According to LAK, ordered Zr₀.₂₅Ti₀.₇₅CoSb (P-43m) (remark: doubtful: it includes the strain energy of another functional's geometry) has an energy of formation of -0.49 eV per atom.
At the r²SCAN+D3(BJ) level, Bi1 Sb3 Se2 Te4 (Pm) (remark: doubtful: it includes the strain energy of another functional's geometry) shows an energy of formation of -0.20 eV per atom.
According to PBE, ordered InP₀.₆As₀.₄ (Cm) (remark: doubtful: it includes the strain energy of another functional's geometry) has an energy of formation of -0.24 eV per atom.
According to PBEsol, ordered InP₀.₅Sb₀.₅ (R3m) has an energy of formation of -0.08 eV per atom.
As measured, HfTiO4 (orthorhombic alpha-PbO2 type, disordered, Pbcn) has a formation enthalpy of -2034 kJ/mol (powder, 298 K, oxide-melt solution calorimetry with tabulated oxide enthalpies). According to MACE-MPA-0 (machine-learned potential), ordered Hf₀.₅Ti₀.₅O₂ (I4₁/amd) has an energy of formation of -3.27 eV per atom.
At the PET-OMAD-S (machine-learned potential) level, Br4 Cu1 Ga1 (C2/m) (remark: doubtful: it includes the strain energy of another functional's geometry) shows an energy of formation of -0.65 eV per atom.
According to LDA, La2 O6 Sc1 Y1 (Cm) has an energy of formation of -3.73 eV per atom.
At the PET-OMat-S (machine-learned potential) level, C1 N3 Ta2 W2 (P3m1) shows an energy of formation of -0.65 eV per atom.
Measurements on Ga2O3 (C2/m) find a formation enthalpy of -1083.5 kJ/mol (298 K). At the r²SCAN+D3(BJ) level, β-gallia (remark: doubtful: it includes the strain energy of another functional's geometry) shows an energy of formation of -2.12 eV per atom.
At the PBE level, KHInBP2O9 (P-1) shows an energy of formation of -2.12 eV per atom.
According to MACE-MPA-0 (machine-learned potential), ordered NaTa₀.₅Nb₀.₅O₃ (R-3) has an energy of formation of -2.69 eV per atom.
According to PBE, Cs4SnPb3I12 (I4/m) has an energy of formation of -1.13 eV per atom.